Relaxed structures from a DFT study of interstitial P in HfO2 (P21/c)

They can include metastable forms, forms that only their symmetry keeps from distorting, and reference structures, such as a clean host or a free molecule. Many lattices were held, and may come from another functional.

A supercell with the defect (24 Hf, 48 O and 1 P atoms, charge +3), relaxed in r2SCAN:
73
Lattice="5.95 -5.1583 -5.2013 5.95 5.1583 -5.2013 9.3195 0 5.1823" pbc="T T T"
Hf 12.746 0.136 -8.926
O 11.243 1.322 -7.874
O 11.749 -1.312 -7.725
O 13.644 1.023 -7.101
O 8.386 0.777 -6.942
Hf 10.157 -0.103 -6.837
Hf 15.33 -0.269 -6.696
Hf 7.264 2.371 -6.289
O 9.132 -1.888 -6.176
Hf 12.259 2.391 -6.198
O 9.038 3.371 -6.057
O 14.086 -1.686 -6.029
O 10.78 1.213 -5.282
O 15.893 1.257 -5.314
O 11.242 -1.321 -5.189
O 6.23 -1.253 -5.127
O 16.383 -1.249 -5.097
O 6.21 3.892 -5.124
P 10.045 -2.381 -4.983
O 7.842 -3.39 -4.395
O 13.076 1.714 -4.408
O 7.961 1.795 -4.356
Hf 14.791 -2.358 -4.114
Hf 9.691 2.811 -4.121
Hf 14.838 2.764 -4.122
Hf 6.825 0.227 -3.728
Hf 17.013 0.212 -3.708
Hf 11.896 0.198 -3.619
O 18.771 -0.804 -3.483
O 13.596 -0.876 -3.418
O 8.551 -0.74 -3.439
O 8.569 4.339 -3.423
Hf 8.856 -2.622 -2.865
O 5.29 1.326 -2.74
O 15.449 1.324 -2.734
O 10.347 1.352 -2.686
O 10.401 -3.914 -2.632
O 5.795 -1.359 -2.517
O 15.942 -1.34 -2.525
O 10.878 3.816 -2.499
O 10.783 -1.335 -2.382
O 12.699 -4.291 -1.804
O 7.58 0.82 -1.792
O 12.642 0.841 -1.799
O 2.438 0.814 -1.739
Hf 4.171 -0.235 -1.593
Hf 14.393 -0.197 -1.542
Hf 9.356 -0.071 -1.464
Hf 6.547 2.357 -1.214
Hf 16.48 -2.829 -1.138
Hf 11.528 2.382 -1.073
Hf 11.569 -2.775 -1.041
O 8.195 -1.785 -0.975
O 13.25 -1.712 -0.806
O 13.233 3.416 -0.845
O 15.013 1.254 -0.151
O 4.788 1.403 -0.243
O 14.971 -3.934 -0.134
O 9.935 1.309 -0.074
O 5.336 -1.164 0.08
O 10.397 -1.218 0.141
O 7.109 1.73 0.736
O 12.231 1.733 0.824
O 12.233 -3.399 0.854
Hf 13.948 2.773 1.047
Hf 13.977 -2.357 1.061
Hf 6.035 0.225 1.547
Hf 11.059 0.214 1.519
O 7.706 -0.864 1.733
O 12.804 -0.836 1.754
O 9.472 1.328 2.484
O 9.998 -1.343 2.692
Hf 8.438 -0.243 3.657

A supercell with the defect (48 Hf, 96 O and 1 P atoms, charge +3), relaxed in r2SCAN:
145
Lattice="-4.2297 10.3166 -5.1886 -4.2297 -10.3166 -5.1886 -6.8102 0 10.3962" pbc="T T T"
Hf -7.636 0.14 -8.877
O -9.122 1.309 -7.859
O -8.636 -1.322 -7.667
O -6.702 1.018 -7.086
O -6.836 -4.304 -6.949
Hf -10.245 -0.232 -6.697
Hf -8.013 -2.801 -6.253
Hf -8.124 2.369 -6.222
O -6.211 3.368 -6.171
O -6.318 -1.701 -5.988
O -4.531 -9.088 -5.311
O -4.488 -3.903 -5.298
O -9.594 1.229 -5.297
O -4.467 1.245 -5.297
O -4.453 6.466 -5.255
O -9.086 -1.265 -5.089
O -7.281 -3.432 -4.363
O -7.259 1.713 -4.433
O -7.276 6.907 -4.35
Hf -5.558 -7.522 -4.105
Hf -10.642 -2.398 -4.103
Hf -5.556 -2.38 -4.102
Hf -5.514 2.773 -4.106
Hf -5.565 7.955 -4.097
Hf -8.433 -4.952 -3.666
Hf -3.381 -4.912 -3.669
Hf -8.416 0.172 -3.71
Hf -3.339 0.216 -3.671
Hf -8.402 5.369 -3.69
Hf -3.316 5.386 -3.651
O -6.689 4.302 -3.473
O -6.701 -5.995 -3.405
O -11.81 -0.858 -3.417
O -6.693 -0.868 -3.413
O -10.008 -3.843 -2.697
O -4.936 -3.821 -2.683
O -9.952 1.311 -2.744
O -4.909 1.339 -2.708
O -4.907 6.497 -2.691
O -4.404 -6.504 -2.494
O -9.5 -1.346 -2.501
O -4.395 -1.331 -2.493
O -9.484 3.83 -2.524
O -4.407 3.831 -2.467
O -7.718 -4.31 -1.75
O -12.811 0.847 -1.751
O -7.638 0.827 -1.847
O -2.635 0.834 -1.771
O -7.709 5.98 -1.783
O -2.656 -4.308 -1.727
Hf -11.085 -0.229 -1.582
Hf -5.993 -5.36 -1.513
Hf -5.93 -0.229 -1.522
Hf -5.944 4.97 -1.529
Hf -8.686 2.349 -1.226
Hf -8.85 -2.776 -1.073
Hf -3.793 -2.779 -1.062
Hf -3.769 2.373 -1.067
Hf -8.848 7.511 -1.053
O -12.087 3.302 -0.952
O -7.122 -6.915 -0.829
O -12.208 -1.726 -0.817
O -7.134 -1.712 -0.807
O -2.052 -1.746 -0.813
O -7.087 3.436 -0.847
O -2.038 3.425 -0.809
O -7.141 8.55 -0.809
O -10.478 1.426 -0.257
O -10.424 -3.873 -0.107
O -5.347 -3.914 -0.086
O -5.341 1.249 -0.105
O -10.423 6.358 -0.079
O -5.346 6.4 -0.1
O -9.954 3.836 0.019
O -9.924 -6.384 0.11
O -4.828 -6.419 0.089
O -4.834 -1.244 0.112
O -9.947 -1.118 0.1
O -4.847 3.908 0.126
P -11.16 2.792 0.221
O -8.151 1.709 0.72
O -13.193 -3.417 0.832
O -3.049 1.743 0.841
O -13.365 1.752 0.823
O -8.146 6.848 0.846
O -8.148 -8.568 0.852
O -8.154 -3.377 0.85
Hf -6.431 -7.526 1.08
Hf -11.483 -2.346 1.088
Hf -6.402 -2.349 1.074
Hf -6.401 2.785 1.086
Hf -9.308 -4.925 1.501
Hf -4.208 0.221 1.523
Hf -9.222 0.221 1.565
Hf -9.318 5.354 1.59
O -7.548 -5.949 1.727
O -12.669 -0.851 1.812
O -7.554 -0.84 1.806
O -2.473 -0.831 1.78
O -7.634 4.247 1.802
O -12.702 4.422 1.806
Hf -12.344 2.534 2.354
O -10.85 -3.829 2.499
O -5.764 -3.815 2.49
O -5.775 1.332 2.492
O -10.873 6.503 2.533
O -10.811 1.226 2.581
O -10.334 -6.497 2.715
O -10.341 -1.354 2.723
O -5.261 -1.341 2.71
O -5.291 3.827 2.705
O -10.363 8.992 2.712
O -10.468 3.817 2.843
O -8.572 -4.358 3.442
O -3.498 0.829 3.44
O -8.5 0.885 3.425
O -8.575 6.005 3.416
Hf -6.796 -5.244 3.553
Hf -11.924 -5.365 3.695
Hf -11.87 -0.309 3.727
Hf -6.799 -0.224 3.7
Hf -6.823 4.96 3.679
Hf -11.913 5.11 3.761
Hf -9.828 -7.99 4.093
Hf -9.708 -2.81 4.135
Hf -4.636 2.37 4.119
Hf -9.697 7.557 4.134
Hf -9.655 2.379 4.177
O -7.98 -1.75 4.372
O -7.988 3.463 4.418
O -6.194 1.25 5.106
O -10.775 -6.41 5.301
O -10.784 -1.267 5.311
O -5.693 -1.262 5.31
O -10.795 9.062 5.302
O -10.828 3.945 5.367
O -9.01 -3.401 6.04
O -8.984 1.75 6.051
Hf -7.276 -2.361 6.278
Hf -7.251 2.811 6.292
Hf -5.082 0.211 6.713
O -8.424 -0.839 6.965
O -8.412 4.319 6.997
O -6.649 1.33 7.701
Hf -7.732 -0.236 8.869

A supercell with the defect (24 Hf, 48 O and 1 P atoms, charge +3), relaxed in HSE06:
73
Lattice="5.9533 -5.1465 -5.1997 5.9533 5.1465 -5.1997 9.3196 0 5.1751" pbc="T T T"
Hf 12.757 0.138 -8.928
O 11.259 1.317 -7.879
O 11.748 -1.307 -7.73
O 13.654 1.026 -7.113
O 8.403 0.791 -6.962
Hf 10.164 -0.102 -6.845
Hf 15.334 -0.273 -6.7
Hf 7.271 2.366 -6.291
O 9.132 -1.871 -6.166
Hf 12.267 2.387 -6.205
O 14.079 -1.669 -6.016
O 9.033 3.382 -6.045
O 10.792 1.216 -5.29
O 15.906 1.255 -5.322
O 11.242 -1.314 -5.195
O 6.227 -1.252 -5.128
O 16.38 -1.25 -5.102
O 6.208 3.882 -5.125
P 10.05 -2.37 -4.985
O 7.863 -3.392 -4.405
O 13.089 1.701 -4.428
O 7.976 1.779 -4.377
Hf 14.792 -2.355 -4.122
Hf 9.695 2.805 -4.13
Hf 14.845 2.756 -4.131
Hf 6.831 0.229 -3.732
Hf 17.02 0.21 -3.715
Hf 11.906 0.202 -3.626
O 18.768 -0.816 -3.479
O 13.592 -0.888 -3.41
O 8.547 -0.747 -3.434
O 8.564 4.313 -3.409
Hf 8.866 -2.62 -2.867
O 5.301 1.321 -2.749
O 10.361 1.345 -2.695
O 15.462 1.319 -2.746
O 10.409 -3.91 -2.636
O 5.789 -1.353 -2.52
O 15.94 -1.336 -2.531
O 10.876 3.807 -2.503
O 10.777 -1.334 -2.385
O 12.713 -4.268 -1.824
O 2.447 0.826 -1.758
O 7.594 0.838 -1.816
O 12.657 0.854 -1.822
Hf 4.172 -0.232 -1.601
Hf 14.396 -0.197 -1.553
Hf 9.358 -0.07 -1.476
Hf 6.546 2.354 -1.219
Hf 16.489 -2.821 -1.145
Hf 11.534 2.375 -1.079
Hf 11.573 -2.768 -1.046
O 8.197 -1.779 -0.984
O 13.244 -1.694 -0.801
O 13.228 3.423 -0.841
O 4.789 1.412 -0.261
O 15.026 1.252 -0.164
O 14.986 -3.923 -0.145
O 9.945 1.306 -0.085
O 5.332 -1.161 0.074
O 10.391 -1.216 0.134
O 7.115 1.711 0.715
O 12.246 -3.406 0.83
O 12.244 1.714 0.799
Hf 13.979 -2.35 1.048
Hf 13.951 2.767 1.033
Hf 6.04 0.221 1.546
Hf 11.061 0.214 1.51
O 7.701 -0.875 1.736
O 12.796 -0.848 1.756
O 9.481 1.323 2.474
O 9.993 -1.339 2.683
Hf 8.44 -0.242 3.646

A supercell with the defect (24 Hf, 48 O and 1 P atoms, charge +3), relaxed in PBEsol:
73
Lattice="5.9388 -5.1564 -5.1834 5.9388 5.1564 -5.1834 9.2859 0 5.1461" pbc="T T T"
Hf 12.716 0.146 -8.905
O 11.22 1.324 -7.848
O 11.728 -1.314 -7.713
O 13.609 1.017 -7.079
O 8.364 0.76 -6.912
Hf 10.14 -0.114 -6.818
Hf 15.297 -0.271 -6.692
Hf 7.248 2.364 -6.273
O 9.11 -1.899 -6.183
Hf 12.221 2.386 -6.184
O 9.029 3.352 -6.059
O 14.063 -1.702 -6.04
O 10.749 1.208 -5.265
O 15.847 1.256 -5.311
O 11.221 -1.316 -5.187
O 6.223 -1.251 -5.121
O 16.35 -1.246 -5.104
O 6.206 3.892 -5.119
P 10.01 -2.383 -4.958
O 7.83 -3.376 -4.389
O 13.038 1.724 -4.392
O 7.939 1.805 -4.336
Hf 14.761 -2.348 -4.121
Hf 9.673 2.816 -4.118
Hf 14.804 2.771 -4.125
Hf 6.806 0.229 -3.72
Hf 16.966 0.219 -3.716
Hf 11.859 0.198 -3.621
O 18.73 -0.785 -3.511
O 13.571 -0.857 -3.438
O 8.54 -0.736 -3.444
O 8.556 4.356 -3.437
Hf 8.825 -2.618 -2.844
O 5.274 1.327 -2.729
O 15.404 1.327 -2.737
O 10.317 1.358 -2.684
O 10.374 -3.905 -2.639
O 5.789 -1.359 -2.521
O 15.906 -1.339 -2.546
O 10.855 3.817 -2.514
O 10.756 -1.339 -2.401
O 12.655 -4.308 -1.803
O 7.551 0.799 -1.783
O 12.597 0.821 -1.791
O 2.428 0.8 -1.727
Hf 4.166 -0.237 -1.594
Hf 14.358 -0.201 -1.558
Hf 9.338 -0.073 -1.473
Hf 16.429 -2.829 -1.163
Hf 6.52 2.348 -1.217
Hf 11.534 -2.779 -1.057
Hf 11.493 2.379 -1.087
O 8.169 -1.784 -0.978
O 13.207 3.396 -0.877
O 13.225 -1.731 -0.842
O 14.966 1.252 -0.165
O 4.781 1.384 -0.237
O 14.927 -3.935 -0.148
O 9.907 1.309 -0.083
O 5.322 -1.167 0.064
O 10.373 -1.216 0.111
O 7.087 1.747 0.732
O 12.19 -3.381 0.844
O 12.189 1.752 0.816
Hf 13.941 -2.352 1.034
Hf 13.915 2.779 1.02
Hf 6.011 0.233 1.521
Hf 11.023 0.221 1.492
O 7.688 -0.85 1.699
O 12.774 -0.819 1.707
O 9.434 1.328 2.459
O 9.974 -1.344 2.653
Hf 8.415 -0.248 3.622
